Calculated properties

- CsSr10SnSb9 [Iba2, No. 45]: HSE06 calculated band gap 0.87 eV
- ordered Ga0.5Al0.5N [Pna2_1, No. 33]: r2SCAN+rVV10 net magnetic moment 0.00 μB/atom
- Ga4Si [I4/m]: PBEsol formation energy 0.13 eV/atom
- HoPt7Ge2(001) [I4/mmm, No. 139]: r2SCAN surface energy 1.36 J/m2
- Pb3W2O9 [R-3c, No. 167]: r2SCANh volume 14.4 Å³/atom
- ScTiRuRh [F-43m], (110) surface: r2SCAN work function 4.12 eV
- Cs5SnBi2P [Pnma, No. 62]: r2SCAN+rVV10 lattice thermal conductivity in its best direction at 300 K by the Boltzmann equation in r2SCAN 0.23 W/(m K)
- Cu9Be4AuSi4B2S20 [P1, No. 1]: r2SCAN bulk modulus 97 GPa
- Ba3Zn2Ga4 [Cmmm, No. 65]: r2SCAN volume 28.8 Å³/atom
- alpha-arsenic tritelluride, temperature: 300, carriers: holes, doping: 19: r2SCAN ratio of the best axis's peak power factor with holes at 300 K by AMSET to the worst axis's at that doping 8.5, peak figure of merit with holes at 300 K for an assumed lattice 0.45, holes' deformation potential 2.5 eV, electronic permittivity, as AMSET was given it 29.6
- CoSnTa2O8 [P-42_1m, No. 113]: r2SCAN+U volume 11.6 Å³/atom
- Zr3Pd2CuPb3 [P3m1, No. 156]: a learned potential, on a structure that the potential relaxed and DFT didn't volume by a learned potential, on a structure that it relaxed and DFT didn't 21.17 Å³ per atom, formation energy by a learned potential, on a structure that it relaxed and DFT didn't -0.432 eV per atom, energy above rivals by a learned potential, on a structure that it relaxed and DFT didn't 60 meV per atom
- GeSe (germanium monoselenide) [Cmcm, No. 63]: evGW0 from r2SCAN least direct gap by evGW0 1.02 eV; vs measured: GeSe (Pnma): smallest direct gap = 1.15 eV (single crystal, room-temperature absorption)
- tetragonal chalcocite (cuprous sulfide), (102) face: r2SCAN surface energy 0.37 J/m2
- PbBiFeTiO6(10-14) [R3, No. 146]: r2SCAN+U surface energy 0.99 J/m2
- Rb4Hf4Ge3O16 [R3m, No. 160]: r2SCANh volume 21.3 Å³/atom
- MnAlSi(001) [P4/nmm, No. 129], no spin: r2SCAN surface energy 1.78 J/m2
- Ta3O5F4 [P2_1, No. 4]: r2SCAN formation energy -3.25 eV/atom
- Ti2PoO6 [C2, No. 5]: HSE06 (remark: without LO-TO splitting) highest zone-center phonon frequency 754 cm-1
- Zn2Pt2SnO8 [P43212]: r2SCAN net magnetic moment 0.00 μB/atom
- Si2OS3 [R-3, No. 148]: r2SCAN+rVV10 density 2.23 g/cm³, energy above competing phases 45 meV/atom, cohesive energy 4.90 eV/atom
- NbNOF6 [I2_13, No. 199]: r2SCAN+rVV10 formation energy -2.48 eV/atom
- Cu2Pd3O8 [Pmn2_1, No. 31]: r2SCAN+U density 6.67 g/cm³, energy above competing phases 43 meV/atom
- TmGeO(0001) [P-3m1, No. 164]: r2SCAN surface energy 1.19 J/m2
- Ta2Se [P4/mmm, No. 123]: r2SCAN shear modulus 34 GPa, Young's modulus 86 GPa
- 1T-GeTe2 [P-3m1]: r2SCAN+D4, from the optical spectrum plasma energy of the free electrons 4.62 eV
- CsAlO2 (cesium aluminate) [I4/mmm, No. 139]: r2SCAN0 electronic permittivity 2.73, lowest optical vibration at Γ 59 cm⁻¹, highest vibration at Γ, with the longitudinal shift 914 cm⁻¹
- YRh2 [Fd-3m]: r2SCAN density 9.28 g/cm³, energy above competing phases -84 meV/atom, cohesive energy 5.77 eV/atom, states at Fermi level 0.48 per eV per atom
- CuFeSe2 (copper iron selenide) [P-42m, No. 111]: r2SCAN density 5.36 g/cm³, energy above competing phases -21 meV/atom, cohesive energy 3.79 eV/atom; vs measured: CuFeSe2 (eskebornite, Pm-3m): density = 5.44 g/cm³ (calculated from X-ray cell)
- LaAg4Cd7 [I4_1/a, No. 88]: r2SCAN shear modulus 16 GPa, Young's modulus 45 GPa
- Pt5Hf4GeS20 [C2/m, No. 12]: r2SCAN+rVV10 density 6.37 g/cm³, cohesive energy 5.06 eV/atom
- Mg3TaO2N2 [R-3m, No. 166]: r2SCAN least plasma energy over polarisations 0.14 eV, ratio of the second-greatest to the greatest of the three principal plasma energies 1, share of sunlight that a flat surface absorbs 56 %, transmittance of daylight through a film 200 nm thick 67 %, plasmonic quality −ε1/ε2 at 555 nm 0.00, reflectance at 555 nm 6 %